Simulation summary

As measured, CsSbF6 (R-3) has a volume of 18.62 Å³/atom (diffraction). CsSbF6 (R-3, rhombohedral) was studied in DFT-LDA, where its cell volume per atom equals 16.1 Å^3/atom.
Within GGA-PBEsol, Ga3AlCd2Se8 (C2, monoclinic) is found to have an average electron effective mass of 0.14 mₑ.
Within GGA-PBEsol, a (10-11) slab of 3R-CaSi2 (16.1 Å film) is found to have a work function Φ of 3.89 eV.
Within GGA-PBE, CrTiSb2 (P-3m1, trigonal) (remark: doubtful: it includes the strain energy of another functional's geometry) is found to have an enthalpy of formation of -0.17 eV per atom.
N substituting for O in Zr3O (R-3c) (1 in 8) was studied in GGA-PBE, where its electronic DOS in a window of about ±0.4 eV centered on the Fermi energy equals 0.632 states/eV per atom.
In the lab, GaN (P63mc) shows an electron affinity of 4.1 eV (n-type). Within GGA-PBEsol, the (110) surface of zinc-blende GaN (F-43m) (11.1 Å film) is found to have an E_vac − E_CBM of 4.24 eV.
Si_P (site 1 of 3) in Nb3AsP2 (C2, monoclinic) (25% Si) was studied in WC, where its computed E_LUMO − E_HOMO equals 0.000 eV.
AlPdLi2 (F-43m, cubic) was studied in WC (remark: doubtful), where its electronic DOS in a window of about ±0.4 eV centered on the Fermi energy equals 0.377 states/eV per atom.
Within GGA-PBEsol, a (11-20) slab of GaCo4Be2Ge (R-3m, rhombohedral) (3.8 Å film) is found to have an electronic DOS in a window of about ±0.2 eV centered on the Fermi energy of 1.634 states/eV per atom.
A (11-20) slab of ordered Hg0.5Mg0.5Te (R3m, rhombohedral) (9.2 Å film) was studied in DFT-LDA (remark: doubtful: it includes the strain energy of another functional's geometry), where its γ_surf equals 0.33 J/m².
In experiments on Ta2O5 (phase not stated), the formation enthalpy is -489 kcal/mol (298 K). Ta2O5 (Cmmm, orthorhombic) was studied in GGA-PBEsol (remark: doubtful: it includes the strain energy of another functional's geometry), where its enthalpy of formation equals -2.90 eV per atom.
Within PBE+D3(BJ), a two-dimensional (2D) nanosheet of Bi4AsTe4Cl (C2/m, monoclinic) (1 layer) is found to have a valence band maximum below the vacuum level of 4.90 eV.
anyuiite (Pb2Au) was studied in TPSS, where its electronic DOS in a window of about ±0.4 eV centered on the Fermi energy equals 0.389 states/eV per atom.
Within DFT-LDA, NbWS2Se2 (P3m1, trigonal) is found to have an electronic DOS in a window of about ±0.4 eV centered on the Fermi energy of 0.386 states/eV per atom.
Within GGA-PBEsol, Va_Fe[0] in FeRuS4 (P2/m, monoclinic) (under +1.5% of biaxial strain in the (010) plane (on the ordered crystal's own axes), 24-atom cell) is found to have an average nearest-neighbor outward relaxation at the defect site of 0.075 Å and a maximum change in position of a host atom of 0.101 Å.
C_P (next to 3 Mn and 6 Ni) in NiMnP (P-62m, hexagonal) (1 in 9) was studied in GGA-PBE, where its electronic DOS in a window of about ±0.4 eV centered on the Fermi energy equals 0.609 states/eV per atom, its electron spin polarization in an energy window around EF equals -51.27 %, its total magnetic moment per cell equals 20.82 μ_B and its largest on-site spin moment equals 2.510 μ_B.
A two-dimensional (2D) nanosheet of ZnCl2 (R-3m, rhombohedral) (2 layers) was studied in rev-vdW-DF2, where its valence band maximum below the vacuum level equals 7.95 eV.
Within GGA-PBE, Va_Si[0] in cubic V3Si (32-atom cell) (remark: doubtful: the average over energy may be far from the value at the Fermi level itself, and can even change the other way) is found to have an electronic DOS in a window of about ±0.4 eV centered on the Fermi energy of 1.277 states/eV per atom.
Experiment gives TlI (Cmcm) a formation enthalpy of -29.7 kcal/mol (298 K). Within PET-MAD-S 1.6 (machine-learned potential), cubic TlI is found to have an enthalpy of formation of -0.88 eV per atom.
Re4Y2SiGeC2 (Amm2, orthorhombic) was studied in GGA-PBE, where its ρ equals 10.90 g/cm3, its average nearest-neighbour interatomic distance equals 2.212 Å, its a-axis lattice constant equals 7.372 Å, its unit-cell parameter b equals 3.975 Å, its cell length c equals 10.89 Å and its mean bond length at the Si site for 6-fold coordination equals 2.486 Å.
Within GGA-PBEsol, NbTaYLaO8 (P2, monoclinic) is found to have a cell volume per atom of 12.8 Å^3/atom.
Within r²SCAN, La4Si3O12 (R-3m, rhombohedral) is found to have an enthalpy of formation of -3.39 eV per atom.
Within HSE06@PBE, a two-dimensional (2D) nanosheet of Bi2Te2Se (R-3m, rhombohedral) (2 layers) is found to have a valence band maximum below the vacuum level of 5.19 eV.
ZrHfSiGeO8 (I-4m2, tetragonal) was studied in MACE-MPA-0 (machine-learned potential), where its c44 equals 85.42 GPa, its ω_max(Γ) of the simulation cell equals 931.9 1/cm, its mixing enthalpy with respect to I-4m2 HfZrSi2O8 and I-4m2 HfZrGe2O8 equals 4.674 meV atom⁻¹, its Poisson's ratio from the Hill-averaged bulk and shear moduli equals 0.312, its longitudinal wave velocity of the polycrystalline aggregate equals 7.293 km s⁻¹ and its isotropic aggregate VS equals 3.812 km s⁻¹.
Within r²SCAN, a two-dimensional (2D) nanosheet of Pt2Sn2Se3S5 (remark: doubtful: it includes the strain energy of another functional's geometry) is found to have an enthalpy of formation of -0.45 eV per atom.
Within PET-OMat-S (machine-learned potential), MoSiC2 (P6_3mc, hexagonal) (remark: without LO-TO splitting) is found to have a top zone-centre optical mode of 762 1/cm.
Va_O[0] (3-fold site) in monoclinic ZrO2 (P2_1/c, monoclinic) (24-atom cell, Zr-rich) was studied in DFT-LDA (remark: doubtful: it includes the strain energy of another functional's geometry), where its ΔEf equals 1.08 eV.
The (001) surface of diamond cubic Si (Fd-3m) (8.2 Å film, hydrogen-capped) was studied in HSE06@PBE, where its valence band maximum below the vacuum level equals 5.52 eV.
Within GGA-PBEsol, Al4Cu5Ir (C2/m, monoclinic) is found to have a closest atom–atom distance of 2.398 Å.
A (010) slab of ZnGeN2 (P2_1/c, monoclinic) (12.7 Å film) was studied in DFT-LDA (remark: doubtful: it includes the strain energy of another functional's geometry), where its γ_surf equals 1.55 J/m².
A (010) slab of Ge2BiSbTe5 (Cm, monoclinic) (6.0 Å film) was studied in GGA-PBEsol, where its valence band maximum below the vacuum level equals 4.50 eV.
Within PBE+D3(BJ), Ga6Te2SSe3 (P321, trigonal) is found to have an average electron effective mass of 0.11 mₑ.